Simulation summary

[HSE06 hybrid DFT] ScOI (Pmmn): computed Eg^dir = 3.36 eV
[HSE06 hybrid DFT] Cd₂Ta₂O₇ (#227): computed Eg^dir = 4.10 eV
[r²SCAN+U] SrCu₄F₁₂ (#12): computed Eg^dir = 1.03 eV
[HSE06 hybrid DFT] Ga₂Te₂S (#44): computed Eg^dir = 2.43 eV, computed band gap including spin-orbit coupling = 2.02 eV
[HSE06 hybrid DFT] Mg2Sn2As3P (C2): computed Eg^dir = 1.49 eV
[HSE06 hybrid DFT] Rb₂Pt₃S₄ (#69): computed Eg^dir = 2.64 eV, computed band gap including spin-orbit coupling = 2.46 eV, crystal density = 6.30 g/cm³, signed distance to the hull of all other phases (positive above) = -24 meV/atom
[HSE06 hybrid DFT] NaSn2 (C2/m): computed Eg^dir = 0.45 eV, computed band gap including spin-orbit coupling = 0.15 eV
[HSE06 hybrid DFT] NaCl-type RbBr: computed Eg^dir = 5.53 eV, computed band gap including spin-orbit coupling = 5.36 eV [experiment: band gap 7.7 eV (single crystal), optical gap 6.6 eV (lowest absorption peak)]
[HSE06 hybrid DFT] tetradymite-type Sb2Te2Se (R-3m): computed Eg^dir = 0.70 eV, computed band gap including spin-orbit coupling = 0.41 eV [experiment: band gap 0.34 eV (296 K, optical transmission)]
[HSE06 hybrid DFT] zinc-blende GaSb: computed Eg^dir = 0.77 eV, computed band gap including spin-orbit coupling = 0.53 eV [experiment: band gap 0.75 eV (zincblende, 300 K, direct), band gap 0.68 eV (zinc-blende, direct)]
[HSE06 hybrid DFT] Ba₅Nb₃O₁₂F (#176): computed Eg^dir = 6.14 eV
[HSE06 hybrid DFT] Ca3GeSi2O9 (C2/c): computed Eg^dir = 6.02 eV
[HSE06 hybrid DFT] MgS₂O₇ (#2): computed Eg^dir = 7.94 eV, crystal density = 2.42 g/cm³, signed distance to the hull of all other phases (positive above) = -81 meV/atom
[HSE06+D3] Ag₂HgSnTe₂Se₂ (#5): computed Eg^dir = 0.52 eV, computed band gap including spin-orbit coupling = 0.35 eV, crystal density = 6.73 g/cm³, signed distance to the hull of all other phases (positive above) = 56 meV/atom
[HSE06 hybrid DFT] Sr₂CrZrO₆ (#87): computed Eg^dir = 2.15 eV, crystal density = 5.56 g/cm³, signed distance to the hull of all other phases (positive above) = 39 meV/atom
[HSE06 hybrid DFT] Mg₂TaN₃ (#36): computed Eg^dir = 4.40 eV, crystal density = 5.71 g/cm³, signed distance to the hull of all other phases (positive above) = 60 meV/atom